Calculated properties

Ba8CuZnGa2N8 (C2/m, monoclinic), (31-4) slab | r²SCAN+rVV10 | ionisation energy: 2.35 eV
Y3ScO6 (Ia-3), (111) surface | DFT (r2SCAN) | ionisation energy: 5.73 eV
Rb2BaPb2UO9 (P-3c1, trigonal), (10-10) slab | DFT (r2SCAN) | ionisation energy: 5.90 eV
ScSnSbO6 (Cmmm, orthorhombic), (010) slab | DFT (r2SCAN) | ionisation energy: 7.57 eV
diamond-cubic Ge (Fd-3m), (100) surface | DFT (r2SCAN) | ionisation energy: 4.83 eV [expt.: Ge (Fd-3m): ionisation energy 4.8 eV (vacuum-cleaved surface)]
SnS (P213), (100) surface | r²SCAN+rVV10 | ionisation energy: 4.65 eV [expt.: SnS (Pnma): ionisation energy 4.71 eV (single crystal, (100) face, XPS valence band edge and secondary electron cutoff)]
Be7SiN6 (Pmm2), (010) surface | DFT (r2SCAN) | ionisation energy: 5.57 eV
InAlF4 (Imma), (010) surface | DFT (r2SCAN) | ionisation energy: 4.01 eV